Calculated properties

compound & space group & system & measured & functional & remark & result \\
\hline
CaZnAl₆ & P4/mmm & - & - & GGA-PBEsol & - & electronic density of states near the Fermi level (within about 0.2 eV) 0.312 states/eV per atom; Voigt–Reuss–Hill shear modulus 23.71 GPa; modulus of elasticity (Hill average) 63.31 GPa; C11 84.25 GPa; C12 40.29 GPa; C13 62.17 GPa \\
MnFe₂Al₃ & P4/mmm & 4 GPa & - & r²SCAN & - & electronic density of states near the Fermi level (within about 0.2 eV) 0.806 states/eV per atom; spin polarization P close to the Fermi level -61.29 %; maximum spin magnetic moment on a single atom 2.945 Bohr magnetons \\
MoRu₃Ge₂ & P4/mmm & - & - & DFT-LDA & - & electronic density of states near the Fermi level (within about 0.2 eV) 0.549 states/eV per atom; Voigt–Reuss–Hill shear modulus 115.5 GPa; modulus of elasticity (Hill average) 305.0 GPa; C11 473.5 GPa; C12 152.9 GPa; C13 218.9 GPa \\
Y₂AgGe & Amm2 & - & - & GGA-PBEsol & - & electronic density of states near the Fermi level (within about 0.2 eV) 0.753 states/eV per atom; Fermi-surface average of vF 2.667 10⁵ m/s; Voigt–Reuss–Hill shear modulus 40.98 GPa; modulus of elasticity (Hill average) 104.6 GPa; polycrystalline Poisson's ratio ν (Hill average) 0.276; vL (polycrystal) 4.556 km/s \\
ScPt2Ag & P4/mmm & - & - & r2SCAN+SOC & doubtful & electronic density of states near the Fermi level (within about 0.2 eV) 0.294 states/eV per atom; Fermi-surface average of vF 3.897 10⁵ m/s \\
Ga₃Al₂N₄P & R3m & (10-10) plane strained biaxially by +1% & - & v2-sregTM & - & electronic density of states near the Fermi level (within about 0.2 eV) 0.066 states/eV per atom \\
LaAuGa₆ & P4/mmm & - & - & WC & - & electronic density of states near the Fermi level (within about 0.2 eV) 0.278 states/eV per atom \\
Hf₄ZnO₂S & P-6m2 & - & - & DFT-LDA & - & electronic density of states near the Fermi level (within about 0.2 eV) 0.662 states/eV per atom \\
chromium tetraboride (CrB₄) & Immm & - & - & r2SCAN+rVV10 & - & electronic density of states near the Fermi level (within about 0.2 eV) 0.097 states/eV per atom \\
ZrHfAg & P4/nmm & - & - & SG4 & - & electronic density of states near the Fermi level (within about 0.2 eV) 0.972 states/eV per atom \\
Mg3PtZn2 & P4/mmm & - & - & r²SCAN & - & electronic density of states near the Fermi level (within about 0.2 eV) 0.269 states/eV per atom; directionally averaged bare plasma frequency 7.058 eV; basal-plane Drude plasma energy ħω_p 7.587 eV; c-axis Drude plasma frequency 5.861 eV; direction-averaged ρλ 11.27 10⁻¹⁶ Ω m²; product of resistivity and electron mean free path in the ab plane 10.08 10⁻¹⁶ Ω m² \\
Sc2Co3Ir & R-3m & - & - & DFT-LDA & - & electronic density of states near the Fermi level (within about 0.2 eV) 1.119 states/eV per atom \\
CeScSi & I4/mmm & -3% (001) biaxial strain, out-of-plane dimension fixed & unstrained CeScSi (P-1): ordered moment 1.51 μB (for Ce, 1.5 K, neutron powder diffraction) & GGA-PBEsol & - & electronic density of states near the Fermi level (within about 0.2 eV) 2.821 states/eV per atom; spin polarization P close to the Fermi level 34.39 %; maximum spin magnetic moment on a single atom 0.390 Bohr magnetons; strain energy 17.75 meV/atom; average in-plane stress (σxx + σyy)/2 (tensile > 0) -4.756 GPa \\
C40 vanadium disilicide & - & - & - & r²SCAN & - & electronic density of states near the Fermi level (within about 0.2 eV) 0.541 states/eV per atom \\
WRh & Pmma & - & - & optB88-vdW & - & electronic density of states near the Fermi level (within about 0.2 eV) 0.726 states/eV per atom; Fermi-surface average of vF 5.283 10⁵ m/s \\
V₂PdSi₂ & Immm & in the unit cell of Ti₂PdSi₂ & - & r2SCAN+SOC & - & electronic density of states near the Fermi level (within about 0.2 eV) 0.598 states/eV per atom \\
TiCuGa2 & P4/mmm & - & - & DFT-LDA & - & electronic density of states near the Fermi level (within about 0.2 eV) 0.399 states/eV per atom; Fermi-surface average of vF 4.925 10⁵ m/s \\
Sc₄Pt₃ & R-3m & - & - & GGA-PBEsol & - & electronic density of states near the Fermi level (within about 0.2 eV) 0.606 states/eV per atom; Voigt–Reuss–Hill shear modulus 46.43 GPa; modulus of elasticity (Hill average) 123.7 GPa; C11 181.8 GPa; C12 102.0 GPa; C13 89.05 GPa \\
BaRh₃Ga₂ & P6/mmm & - & - & HISS & doubtful: differences from other cells or methods may come from unequal k-meshes, smearings or other settings & electronic density of states near the Fermi level (within about 0.2 eV) 0.282 states/eV per atom \\
HfTaCu & I4mm & - & - & GGA-PBEsol & - & electronic density of states near the Fermi level (within about 0.2 eV) 1.109 states/eV per atom; Fermi-surface average of vF 3.205 10⁵ m/s; directionally averaged bare plasma frequency 4.777 eV; basal-plane Drude plasma energy ħω_p 5.038 eV; c-axis Drude plasma frequency 4.207 eV; direction-averaged ρλ 8.140 10⁻¹⁶ Ω m² \\
Zr4GeC2As & P-6m2 & - & - & HSE & - & electronic density of states near the Fermi level (within about 0.2 eV) 0.288 states/eV per atom \\
CsCdBi & P4/nmm & +5.4% shear strain between [100] and [001] & - & HSE12s & - & electronic density of states near the Fermi level (within about 0.2 eV) 0.061 states/eV per atom; strain energy 2.095 meV/atom; shear stress component 0.320 GPa \\
anti-rutile dititanium nitride & - & - & - & HSE & - & electronic density of states near the Fermi level (within about 0.2 eV) 0.349 states/eV per atom \\
Co₅As & Cmmm & - & - & WC & - & electronic density of states near the Fermi level (within about 0.2 eV) 1.024 states/eV per atom; spin polarization P close to the Fermi level -34.06 %; maximum spin magnetic moment on a single atom 1.436 Bohr magnetons \\
TiPtGe & P6₃/mmc & - & - & GGA-PBEsol & doubtful & electronic density of states near the Fermi level (within about 0.2 eV) 0.698 states/eV per atom \\
ZnPt₂In & Pmm2 & - & - & DFT-LDA & - & electronic density of states near the Fermi level (within about 0.2 eV) 0.261 states/eV per atom; Fermi-surface average of vF 10.73 10⁵ m/s \\
Co₂RuSi₂ & I4/mmm & +2% (001) biaxial strain, out-of-plane dimension fixed & - & r2SCAN+SOC & - & electronic density of states near the Fermi level (within about 0.2 eV) 0.540 states/eV per atom; maximum spin magnetic moment on a single atom 1.343 Bohr magnetons; largest magnitude of the atomic orbital moment μL 0.041 Bohr magnetons \\
Ti4InSiN2 & P-6m2 & - & - & DFT-LDA & - & electronic density of states near the Fermi level (within about 0.2 eV) 0.510 states/eV per atom \\
NbSnS₂Se₂ & P-6m2 & 0.5 GPa & - & TPSS & - & electronic density of states near the Fermi level (within about 0.2 eV) 0.583 states/eV per atom \\
LaNi3Ag2 & Cmmm & - & - & GGA-PBEsol & - & electronic density of states near the Fermi level (within about 0.2 eV) 0.636 states/eV per atom; Voigt–Reuss–Hill shear modulus 53.87 GPa; modulus of elasticity (Hill average) 141.1 GPa; directionally averaged bare plasma frequency 3.453 eV; direction-averaged ρλ 15.12 10⁻¹⁶ Ω m²; polycrystalline Poisson's ratio ν (Hill average) 0.309 \\
PdAg & Fd-3m & - & - & DFT-LDA & doubtful & electronic density of states near the Fermi level (within about 0.2 eV) 0.485 states/eV per atom \\
W₂IrRu & P4/mmm & - & - & DFT-LDA & - & electronic density of states near the Fermi level (within about 0.2 eV) 0.749 states/eV per atom; Fermi-surface average of vF 5.731 10⁵ m/s \\